Calculated properties

Formula	Space group	System	Method	Remark	Result	experiment
Pb4La3	Immm, orthorhombic	-	r2SCAN+rVV10+SOC	doubtful: it includes the strain energy of another functional's geometry	formation energy -0.7 eV per atom	Pb4La3 (phase not stated): formation enthalpy = -448.1 kJ/mol (direct isoperibol calorimetry)
TaLiS3	Pnma, orthorhombic	(010)-plane biaxial strain: +2%	CAM-B3LYP	-	calculated band gap 4.3 eV	-
Rb2CaMgSb2	P-4m2	-1% uniaxial strain along [001]	evGW0@r2SCAN	-	calculated band gap 2.2 eV	-
CoI3	C2/m, monoclinic	+1.6% strain applied along the [010] axis	HSE	-	calculated band gap 1.6 eV	-
Hf2Ir2Co2InPb	P-4m2	-	r²SCAN	-	formation energy -0.4 eV per atom	-
barium orthovanadate (Ba3V2O8)	R-3m, rhombohedral	-	HSE	-	electron effective mass 1.78 electron masses	-
NaCl-type cadmium monosulfide	-	(111)-plane biaxial strain: +2.4%	SCAN+rVV10	-	volume 21 Å³ per atom	unstrained CdS (F-43m): volume = 24.81 Å³/atom (diffraction)
Ga2SeS	Cm, monoclinic	-	rev-vdW-DF2	-	formation energy -0.6 eV per atom	-
SbN9	R-3, rhombohedral	at a pressure of 0.5 GPa	rev-vdW-DF2	-	median energy of the optical transitions 5.093 eV	-
Al6W2Ti	C222, orthorhombic	at a pressure of 12 GPa	r²SCAN	-	longest distance from Ti to its first shell of neighbours 2.762 Å; change in volume -6.871 %	-
PbMgLi2S4	I-4, tetragonal	-	BLYP	-	electron effective mass 0.44 electron masses	-
AlIr3	I4/mcm, tetragonal	-	r²SCAN	-	density of states within about 0.2 eV of the Fermi level 0.684 states/eV per atom	-